HSE06 predicts that orthorhombic tin(II) chloride phosphate (Ama2, No. 40) has a theoretical energy gap of 3.51 eV.
HSE06 predicts that triclinic InCsGe2Te6 (P1, No. 1) has a theoretical energy gap of 1.67 eV.
r2SCAN gives rhombohedral SnPbCa2O6 (R3, No. 146) (NSP calculation) a theoretical energy gap of 2.52 eV.
r2SCAN predicts that hexagonal NbCrSc2N4 (P63/mmc, No. 194) has a theoretical energy gap of 0.00 eV.
HSE06 predicts that tetragonal HgAuCs (I-42m, No. 121) has a theoretical energy gap of 0.00 eV.
HSE06 gives cubic ordered CsMg0.5Hg0.5F3 (Fm-3m, No. 225) a theoretical energy gap of 5.04 eV.
HSE06 predicts that triclinic La2TlCl7 (P1, No. 1) has a theoretical energy gap of 5.59 eV.
r²SCAN+D4 predicts that H3IO2 (P1) has a theoretical energy gap of 1.83 eV.
PBE predicts that tetragonal magnesium thioaluminate (I-42m, No. 121) has a theoretical energy gap of 2.90 eV. In experiments on MgAl2S4 (Pnma), the band gap is 4.33 eV (single crystal, 13 K, optical absorption).
HSE06 predicts that orthorhombic TiBaN2 (Cmce, No. 64) has a theoretical energy gap of 2.25 eV.
HSE06 gives Li3AgO2 (Ibam) a theoretical energy gap of 2.77 eV.
HSE06 predicts that rhombohedral PtBa2Cs2Po2 (R-3m, No. 166) has a theoretical energy gap of 1.77 eV.
r²SCAN0 gives BaMgF4 (I41/a) a theoretical energy gap of 10.18 eV. Experimentally, BaMgF4 (Cmc21) has an optical gap of 9.5 eV (absorption onset from transmission and excitation spectra).
HSE06 predicts that tetragonal Sn2KBr5 (I4/mcm, No. 140) has a theoretical energy gap of 2.98 eV.
r²SCAN+rVV10 gives orthorhombic Ca5Sb4 (Cmce, No. 64) a theoretical energy gap of 0.06 eV.
r²SCAN+rVV10 gives As2O3 (Fdd2) a theoretical energy gap of 3.80 eV. When As2O3 (monoclinic, P21/c) is measured, the band gap is 4.0 eV.